At the RPBE level, AuPd4B(20-1) [C2/c] (remark: on (20−1), next to Pd) shows a RPBE energy barrier for dissociative chemisorption of H2S(g) of 0.06 eV, a ΔE‡(H2S* dissociation, RPBE) of 0.32 eV and a RPBE transition-state energy for H2S dissociation of 0.058 eV.
Experimentally, Cu8SiS6 (Pmn21) has a density of 5.2 g/cm³ (theoretical density from X-ray cell). Experimentally, Cu8SiS6 (phase matching PDF 00-039-1198, Pmn21) has a band gap of 1.84 eV (film, photoluminescence). At the hybrid DFT (HSE06) level, Cu8SiS6 [Pmn2_1] shows a theoretical minimum direct band gap of 1.89 eV, a D_calc of 5.10 g/cm³ and a signed distance to the hull of all other phases (positive above) of 5 meV per atom.
According to r²SCAN+rVV10, Pt3Co7(510) [C2/m] has an electron work function of 5.15 eV.
At the DFT (r2SCAN) level, Ga5Ni [I4/mcm] shows an elongation of the crystal's equilibrium form of 1.1, a particle flatness (Wulff model) of 1, an average surface energy γ_avg of the Wulff particle of 0.826 J m⁻², an energy of formation for a particle 5 nanometres in size of -0.051 eV atom⁻¹ and a Wulff crystal sphericity of 0.96.